Calculations on Zr3S2Se2Te2 (No. 156) (P3m1 atomic arrangement with 21% mixed pairs) with r2SCAN+D3(BJ) yield a volume per atom of 27 Å³ per atom.
With HSE12, we obtain for SrCaB4C4 (I422) a computed band-gap energy of 1.2 eV.
Calculations on HfZrFe4 (P-3m1) with OFR2 (remark: doubtful: it includes the strain energy of another functional's geometry) yield an enthalpy of formation of -0.3 eV atom⁻¹.
With DFT (PBEsol), we obtain for Ce2S2Te (No. 164) a volume per atom of 27 Å³ per atom.
With B3LYP, we obtain for RbMgCrCl6 (rubidium magnesium chromium chloride) (No. 149) (opposite spins on successive (10-11) layers) a net magnetization of 0.0 μB per atom.
With DFT (PBEsol), we obtain for the Ba-Sr-Ca compound BaSr2Ca3 (No. 123) (-1% isotropic strain within the (100) plane) a volume per atom of 47 Å³ per atom.
With r2SCAN meta-GGA, we obtain for the W-Ru-Co compound W2RuCo5 (No. 38) (ε_[010] = -3%, uniaxial) a distance from tungsten to the furthest atom in its first coordination sphere of 2.640 Å and an average lateral strain of 0.806 %.
Calculations on SnCdCu2SeTe3 (No. 1) with MACE-MPA-0 (machine-learned potential) yield a volume per atom of 30 Å³ per atom.
With PET-MAD-S 1.6 (machine-learned potential), we obtain for SnC9Si2 (No. 115) (ε_[110] = +1.2%, uniaxial) a volume per atom of 9 Å³ per atom.
With r2SCAN meta-GGA, we obtain for Pb3BeTe3S (No. 160) a volume per atom of 34 Å³ per atom.
Calculations on TiS5 (titanium sulfide) (No. 63) with r2SCAN+D3(BJ) yield a volume per atom of 20 Å³ per atom.
Calculations on pyrochlore Mn2Lu2O7 (under an applied pressure of 4 GPa) with DFT (PBEsol) yield a maximum atom-resolved spin moment of 2.767 μB.
With DFT (PBEsol), we obtain for Sn7Ge6Si (No. 160) a volume per atom of 28 Å³ per atom.
Calculations on SnSbO4 (I-4m2) with r2SCAN meta-GGA yield an average DOS within approximately ±0.2 eV of the Fermi level of 0.183 states/eV per atom.
Calculations on Zr6In2N (zirconium indium nitride) (No. 123) with vdW-DF3-opt1 (remark: doubtful: it includes the strain energy of another functional's geometry) yield an enthalpy of formation of -0.7 eV atom⁻¹.
With EAM (force field), we obtain for FeCo4Pt (P6/mmm) a min. optical phonon freq. at Γ (imag. as negative) of -93.02 cm^-1.
Calculations on the Au-Ag-Pd-In compound Au3Ag4Pd2In3 (No. 156) with r2SCAN meta-GGA yield a computed band-gap energy of 0.0 eV.
With HSE06 hybrid DFT, we obtain for Pb4CdS5 (lead cadmium sulfide) (No. 166) a computed band-gap energy of 1.1 eV.
Calculations on Tl2MnSnTe4 (thallium manganese tin telluride) (No. 121) (+2% isotropic strain within the (001) plane) with MACE-MPA-0 (machine-learned potential) yield a volume per atom of 35 Å³ per atom. In the lab, unstrained Tl2MnSnTe4 (I-42m) shows a volume of 31.72 Å³/atom (175 K, diffraction).
Calculations on Ne (No. 194) (under an applied pressure of 8 GPa) with rVV10 yield a computed band-gap energy of 12.7 eV. In experiments on Ne (fcc, Fm-3m) at ambient pressure, the band gap is 21.7 eV.
With HSE06 hybrid DFT, we obtain for HfV3O6 (hafnium vanadium oxide) (No. 148) (remark: doubtful: a missing or small moment may come from starting with too little spin, or none) a computed direct band gap of 2.201 eV.
Calculations on MnNi2As (manganese nickel arsenide) (No. 123) (-0.8% isotropic strain within the (001) plane) with DFT (PBEsol) yield a computed band-gap energy of 0.0 eV.
Calculations on Ni4Al5 (P-1) with DFT-LDA (remark: doubtful: it includes the strain energy of another functional's geometry) yield an enthalpy of formation of -0.6 eV atom⁻¹.
Calculations on C10Br8N2 (P21/c) (at 2 GPa) with r2SCAN+D3(BJ) yield a min. optical phonon freq. at Γ (imag. as negative) of 24.00 cm^-1.
Calculations on Au2GaSb2 (Cmc21) with HSE06 hybrid DFT yield a computed band-gap energy of 0.0 eV.
With HSE06 hybrid DFT, we obtain for Rb3FeH6 (Fm-3m) a net magnetization of 0.1 μB per atom.
With r2SCAN meta-GGA, we obtain for V3AlN (vanadium aluminum nitride) (No. 63) (with the lattice vectors of V3GaN) an average nearest-neighbor distance of 2.101 Å and an avg. NN distance at the Al site (8 neighbors) of 2.575 Å.
With Stillinger-Weber (force field), we obtain for CdHg5Te6 (cadmium mercury telluride) (No. 156) a volume per atom of 34 Å³ per atom.
Calculations on Cs5KP2 (cesium potassium phosphide) (No. 187) with DFT (PBEsol) yield a volume per atom of 42 Å³ per atom.
Calculations on CrCo8 (I4/mmm) (+0.8% uniaxial strain along [100]) with MEAM (force field) yield a strain-induced change in total energy of 0.460 meV/atom and a uniaxial stress σ (positive in tension) of 1.656 GPa.
With r2SCAN meta-GGA, we obtain for AgAl3 (Pmmn) a lattice parameter a of 2.900 Å, a b-axis lattice constant of 3.988 Å, a lattice constant c of 11.17 Å, a crystallographic density Dx of 4.855 g/cc and an average nearest-neighbor distance of 2.762 Å.
With DFT (PBEsol), we obtain for Li5RhO4 (C2/m) an enthalpy of formation of -1.6 eV atom⁻¹.